Simulation summary

HSE06+D3 predicts that C10H17 (P-1) has a theoretical Eg^dir of 3.85 eV, a mass per unit volume of 1.08 g/cm3 and a decomposition energy (negative if stable) of 75 meV per atom.
HSE gives orthorhombic ZrLu2S5 (Pnma) a theoretical Eg^dir of 2.16 eV.
r²SCAN gives NaCuAl2Te4 (I-4) a theoretical Eg^dir of 1.66 eV.
HSE predicts that monoclinic Si3As4 (C2/m) has a theoretical Eg^dir of 1.40 eV.
HSE predicts that tetragonal BaSbF5 (P4/nmm) has a theoretical Eg^dir of 6.31 eV and a theoretical band gap with SOC of 6.20 eV.
HSE predicts that tetragonal PH4Br (phosphonium bromide) (P4/nmm) has a theoretical Eg^dir of 5.42 eV and a theoretical band gap with SOC of 5.14 eV.
HSE gives trigonal NbTaNa2O4 (P-3m1) a theoretical Eg^dir of 2.16 eV.
r²SCAN predicts that monoclinic SnFeCuLiS4 (Pc) has a theoretical Eg^dir of 0.73 eV.
HSE predicts that rhombohedral MoIn6O12 (R-3) has a theoretical Eg^dir of 3.82 eV and a mass per unit volume of 6.98 g/cm3.
HSE gives wolframite-type InVO4 (P2/c) a theoretical Eg^dir of 3.13 eV, a mass per unit volume of 5.83 g/cm3 and a decomposition energy (negative if stable) of 104 meV per atom. As measured, InVO4 (phase not stated) has a density of 4.61 g/cm³ (crystalline phase).
HSE predicts that tetragonal ZnBi2O6 (P42/mnm) has a theoretical Eg^dir of 0.60 eV and a theoretical band gap with SOC of 0.55 eV. In experiments on ZnBi2O6 (P42/mnm), the band gap is 1.8 eV (approximate, n-type conducting) and the optical gap is 1.7 eV (diffuse reflectance).
HSE predicts that tetragonal ZnO (zinc(II) oxide) (P42/mnm) has a theoretical Eg^dir of 2.53 eV. Experiment gives ZnO (P63mc) a band gap of 3.4 eV (0 K).
HSE predicts that rhombohedral BiBO3 (bismuth orthoborate) (R-3c) has a theoretical Eg^dir of 4.50 eV and a mass per unit volume of 6.83 g/cm3.
HSE gives cubic ThN2 (thorium dinitride) (Pa-3) a theoretical Eg^dir of 3.24 eV.
HSE predicts that monoclinic Ag5NaSi3O9 (P21/c) has a theoretical Eg^dir of 2.65 eV.
HSE gives orthorhombic BeNaB3O6 (Pna21) a theoretical Eg^dir of 7.20 eV.
HSE predicts that trigonal TlNa3F6 (P31c) has a theoretical Eg^dir of 5.48 eV.
HSE predicts that orthorhombic Al6Ga3Sb5As4 (Imm2) has a theoretical Eg^dir of 0.94 eV.
HSE predicts that rhombohedral V2Cu3Ag3Te8 (R3m) has a theoretical Eg^dir of 1.26 eV.
r2SCANh predicts that monoclinic NbTiNdO6 (P21/c) (remark: 4f levels left out) has a theoretical Eg^dir of 4.72 eV and a theoretical band gap with SOC of 4.72 eV.
HSE gives BaGd2O4 (Pnma) a theoretical Eg^dir of 4.68 eV.
r2SCAN+U gives FeVO4 (P-1) a theoretical Eg^dir of 2.04 eV. In experiments on FeVO4 (phase I, P-1), the band gap is 2.1 eV.
HSE06+D3 predicts that hexagonal AuCsI2 (P63/mmc) has a theoretical Eg^dir of 2.98 eV, a theoretical band gap with SOC of 2.37 eV, a mass per unit volume of 5.99 g/cm3 and a decomposition energy (negative if stable) of 153 meV per atom.
HSE predicts that tetragonal SiO2 (silicon dioxide) (P42/nmc) has a theoretical Eg^dir of 6.78 eV. As measured, SiO2 (P42/mnm) has an optical gap of 8.75 eV (single crystal, 290 K, optical absorption threshold).